compound  symmetry  system  theory  remark  result  experiment
aurostibite (gold diantimonide)  -  substitutional zinc impurity at the gold site, 12.5% Zn-doped  PBE+D3(BJ)  -  density of electronic states g(E) within roughly 0.4 eV on either side of the Fermi level 0.406 states/eV per atom  -
TiTaO4  P4/mmm  -  GGA-PBEsol  doubtful  density of electronic states g(E) within roughly 0.4 eV on either side of the Fermi level 0.590 states/eV per atom; spin polarization near EF 74.94 %  -
BiSb5Te9  No. 8  -  r2SCAN+D3(BJ)-ATM  -  calculated Eg 0.36 eV  -
lithium nickel oxide  No. 141  -  PET-OMAD-S (machine-learned potential)  -  volume 8.0 Å^3/atom  -
lutetium nickel borocarbide (100) surface  No. 139  3.5 Å thick layer  SevenNet-l3i5 (machine-learned potential)  -  surface formation energy 1.79 J m⁻²  -
SnSiO4  No. 65  neutral oxygen vacancy (4-fold site), 24-site supercell, all Δμ = 0 relative to the elemental phases  GGA-PBEsol  -  formation energy E_f 3.67 eV  -
ZrNbMo4S12  No. 8  -  PET-MAD-S 1.6 (machine-learned potential)  doubtful: it includes the strain energy of another functional's geometry  formation energy per atom -1.10 eV/atom  -
ScGaAl2O6  No. 146  neutral gallium-on-scandium antisite, 40-atom supercell  GGA-PBEsol  -  mean outward displacement of first-shell atoms from the defect site -0.065 angstrom; greatest distance moved by any host atom 0.094 angstrom  -
LaH2F  No. 191  -  GGA-PBE  -  volume 17.7 Å^3/atom  -
TaMo2 (110) surface  No. 69  3.9 Å thick layer  GGA-PBE  -  work function φ 4.18 eV  -
CsRbBi2F8  No. 10  -  SevenNet-0 (machine-learned potential)  -  compression modulus 40 GPa  -
K3Au3Sb2  No. 166  -  GGA-PBEsol  -  calculated largest Eg near the Fermi energy 0.864 eV; calculated HOMO-LUMO energy gap ΔEHL 0.864 eV  -
TaPtS3Se  No. 156  substitutional nitrogen impurity at the sulfur site (site 2 of 3), 1/12 substitution  rev-vdW-DF2  doubtful: it includes the strain energy of another functional's geometry  energy of substitution 3.09 eV  -
SnSi3O8  C2/m  -  GW (G0W0@PBE)  -  calculated Eg 5.43 eV  -
rutile (titanium dioxide)  -  substitutional bismuth impurity at the titanium site, 1/8 substitution  GGA-PBEsol  doubtful  energy of substitution 7.13 eV  -
Pt4GeSi  No. 12  -  GGA-PBEsol  -  volume 15.9 Å^3/atom  -
TiTaSiGe (100) surface  No. 59  5.4 Å thick layer  GGA-PBE  -  calculated Eg 0.00 eV  -
B2NAs (010) surface  No. 12  5.3 Å thick layer  DFT-LDA  -  IP 5.34 eV  -
Hg6Se5Te  No. 156  neutral mercury vacancy (site 3 of 6), 36-atom supercell  r2SCAN meta-GGA  -  calculated HOMO-LUMO energy gap ΔEHL 0.000 eV  -
TiPt2Se6  P-3m1  neutral Pt-on-Ti antisite, 36-atom cell, from the pure elements  MACE-MPA-0 (machine-learned potential)  doubtful: it includes the strain energy of another functional's geometry  formation energy E_f 2.69 eV  -
GeSi5C5Sn  Cm  neutral Si vacancy (site 4 of 5), 36-atom cell, from the pure elements  PET-MAD-S 1.6 (machine-learned potential)  -  formation energy E_f 0.60 eV  -
LiH  Fm-3m  (110) surface, 18.3 Å film  GGA-PBE  -  calculated minimum direct energy gap 2.956 eV  -
HfSi  P63/mmc  (10-10) surface, 6.4 Å film  GGA-PBEsol  -  work function φ 4.50 eV  -
orthorhombic germanium monosulfide  No. 62  2D form, 2-layer-thick film  rev-vdW-DF2  -  calculated Eg 1.41 eV  GeS (Pnma): band gap 1.6 eV (nanostructure, 60 layers, absorption edge)
PbSnI6  R3  sheet, 1 layer  optB88-vdW  doubtful: it includes the strain energy of another functional's geometry  formation energy per atom -0.70 eV/atom  -
cadmium diphosphide  No. 98  -  r2SCAN meta-GGA  -  elastic stiffness coefficient c44 41.38 GPa; VRH Poisson's ratio 0.271  -
MgCd4SSe4  No. 44  -  PET-OMAD-S (machine-learned potential)  -  Voigt–Reuss–Hill shear modulus 15.07 GPa; E_VRH 41.18 GPa  -
Ti2ZrNbSi8  No. 8  substitutional germanium impurity at the silicon site (site 3 of 6), 1/32 substitution  GGA-PBEsol  -  lattice parameter a 7.121 angstrom; b-axis length 7.198 angstrom; lattice parameter c 7.120 angstrom; mean dopant-site bond length (CN = 6) 2.554 angstrom; atomic volume change ΔΩ/Ω0 0.381 %  -
potassium bismuth sulfide (10-10) surface  No. 166  10.8 Å thick layer  PET-OMat-S (machine-learned potential)  -  surface formation energy 0.53 J m⁻²  -
yttrium monosulfide  -  (001) slab, ≈11-Å-thick layer  HSE06 hybrid DFT  -  calculated Eg 0.00 eV  -
GeSi15  No. 8  substitutional indium impurity at the silicon site (site 3 of 15), 1/45 substitution  WC  doubtful: it includes the strain energy of another functional's geometry  energy of substitution 0.92 eV  -
D019 yttrium trialuminide  -  neutral aluminum vacancy, 24-atom supercell  GGA-PBEsol  -  density of electronic states g(E) within roughly 0.4 eV on either side of the Fermi level 0.413 states/eV per atom  -